Crystal	Symmetry	Functional	Remark	Result	measured
monoclinic NbWO₅	C2/c, monoclinic	r²SCAN+U	-	maximum atomic magnetic moment μ_max 0.42 Bohr magnetons; net magnetization 0.00 T; min(E_non-FM) − E_FM -1 meV per magnetic atom	-
trigonal LiFe₂Pd₃Al₆	P-3m1, trigonal	r2SCAN meta-GGA	-	maximum atomic magnetic moment μ_max 1.92 Bohr magnetons; net magnetization 0.00 T; absolute spin polarisation at the Fermi level 0.00 %; min(E_non-FM) − E_FM -75 meV per magnetic atom	-
Gd2Zn2O5	C2221	r2SCAN meta-GGA	-	maximum atomic magnetic moment μ_max 6.86 Bohr magnetons; net magnetization 0.00 T; min(E_non-FM) − E_FM -2 meV per magnetic atom	-
Li11MgFe12Se12S12	C2	r²SCAN+rVV10	-	maximum atomic magnetic moment μ_max 3.46 Bohr magnetons; min(E_non-FM) − E_FM -405 meV per magnetic atom	-
triclinic Mg₂V₂(PO₄)₂(OH)F	P-1, triclinic	r²SCAN+U	-	maximum atomic magnetic moment μ_max 2.21 Bohr magnetons; net magnetization 0.00 T; min(E_non-FM) − E_FM -79.3 meV per magnetic atom	-
monoclinic KTi₂F₇	P2/m, monoclinic	r²SCAN+U	-	maximum atomic magnetic moment μ_max 0.73 Bohr magnetons; net magnetization 0.00 T; min(E_non-FM) − E_FM -13 meV per magnetic atom	-
Co2In2Si3	P-3m1	r2SCAN meta-GGA	the magnetic order is undecided	maximum atomic magnetic moment μ_max 0.89 Bohr magnetons; net magnetization 0.04 T; absolute spin polarisation at the Fermi level 4 %; min(E_non-FM) − E_FM 0.0 meV per magnetic atom	-
tetragonal Ni₂HfO₄	P4₁, tetragonal	r²SCAN+U	-	maximum atomic magnetic moment μ_max 1.67 Bohr magnetons; net magnetization 0.00 T; min(E_non-FM) − E_FM -11 meV per magnetic atom	-
V2Pd4Au	C2/m	r2SCAN meta-GGA	-	maximum atomic magnetic moment μ_max 1.77 Bohr magnetons; net magnetization 0.00 T; absolute spin polarisation at the Fermi level 0.00 %; min(E_non-FM) − E_FM -98 meV per magnetic atom	-
monoclinic CuFeRu₂O₆	C2/m, monoclinic	r²SCAN+U	-	maximum atomic magnetic moment μ_max 3.75 Bohr magnetons; net magnetization 0.00 T; min(E_non-FM) − E_FM -11 meV per magnetic atom	-
Be4MnO5	Pmn21	r²SCAN+U	-	maximum atomic magnetic moment μ_max 3.91 Bohr magnetons; net magnetization 0.00 T; min(E_non-FM) − E_FM -223 meV per magnetic atom	-
rhombohedral La₄O₅	R-3m, rhombohedral	r2SCAN meta-GGA	-	maximum atomic magnetic moment μ_max 0.14 Bohr magnetons; net magnetization 0.01 T; absolute spin polarisation at the Fermi level 45 %; min(E_non-FM) − E_FM 42 meV per magnetic atom	-
MoMn	Pm-3m	r2SCAN meta-GGA	-	maximum atomic magnetic moment μ_max 2.74 Bohr magnetons; net magnetization 0.58 T; absolute spin polarisation at the Fermi level 49 %	-
orthorhombic Sr₂BiFeO₆	Cmc2₁, orthorhombic	r²SCAN+U	-	maximum atomic magnetic moment μ_max 2.31 Bohr magnetons; net magnetization 0.21 T; min(E_non-FM) − E_FM 2 meV per magnetic atom	-
Ti2Ni3Bi3	P3112	r²SCAN+rVV10	the magnetic order is undecided	maximum atomic magnetic moment μ_max 0.29 Bohr magnetons; net magnetization 0.01 T; absolute spin polarisation at the Fermi level 22 %; min(E_non-FM) − E_FM 1 meV per magnetic atom	-
Na2AgCr2O8	P21/c	r²SCAN+U	-	maximum atomic magnetic moment μ_max 0.41 Bohr magnetons; net magnetization 0.00 T; min(E_non-FM) − E_FM -12 meV per magnetic atom	-
tetragonal Sr₅GeP₂	I-4, tetragonal	r2SCAN meta-GGA	the magnetic order is undecided	maximum atomic magnetic moment μ_max 0.27 Bohr magnetons; net magnetization 0.01 T; absolute spin polarisation at the Fermi level 97 %; min(E_non-FM) − E_FM 1 meV per magnetic atom	-
monoclinic Ga₃CrTe₆	P2/c, monoclinic	r²SCAN+rVV10	the magnetic order is undecided	maximum atomic magnetic moment μ_max 3.21 Bohr magnetons; net magnetization 0.12 T; absolute spin polarisation at the Fermi level 57 %; min(E_non-FM) − E_FM 0.0 meV per magnetic atom	-
NiO	P63/mmc	HSE06 hybrid DFT	-	maximum atomic magnetic moment μ_max 1.68 Bohr magnetons; net magnetization 0.00 T; min(E_non-FM) − E_FM -98 meV per magnetic atom	NiO (Fm-3m): ordered moment 2 μB (for Ni, bulk)
rhombohedral Ti₄Mn₄N	R-3m, rhombohedral	r2SCAN meta-GGA	-	maximum atomic magnetic moment μ_max 2.99 Bohr magnetons; net magnetization 0.12 T; absolute spin polarisation at the Fermi level 43 %	-
rhombohedral BaCa₂MnPHF₄	R3m, rhombohedral	r2SCAN meta-GGA	-	maximum atomic magnetic moment μ_max 3.31 Bohr magnetons; net magnetization 0.00 T; min(E_non-FM) − E_FM -200.4 meV per magnetic atom	-
orthorhombic VMn₂C₂	Cmcm, orthorhombic	r2SCAN meta-GGA	-	maximum atomic magnetic moment μ_max 2.67 Bohr magnetons; net magnetization 0.00 T; absolute spin polarisation at the Fermi level 0.00 %; min(E_non-FM) − E_FM -10.8 meV per magnetic atom	-
orthorhombic LaTiO₃	Pnma, orthorhombic	r2SCAN meta-GGA	-	maximum atomic magnetic moment μ_max 0.55 Bohr magnetons; net magnetization 0.00 T; absolute spin polarisation at the Fermi level 0.00 %; min(E_non-FM) − E_FM -14 meV per magnetic atom	ordered moment 0.46 μB (orthorhombically distorted perovskite, for Ti, neutron scattering); LaTiO3 (phase not stated): saturation moment per atom 0.0014 μB (polycrystal, 4.2 K, weak ferromagnet, approximate value)
Hg2MnF6	Pca21	r²SCAN+U+rVV10	the magnetic order is undecided	maximum atomic magnetic moment μ_max 4.21 Bohr magnetons; net magnetization 0.00 T; absolute spin polarisation at the Fermi level 0.00 %; min(E_non-FM) − E_FM -10 meV per magnetic atom	-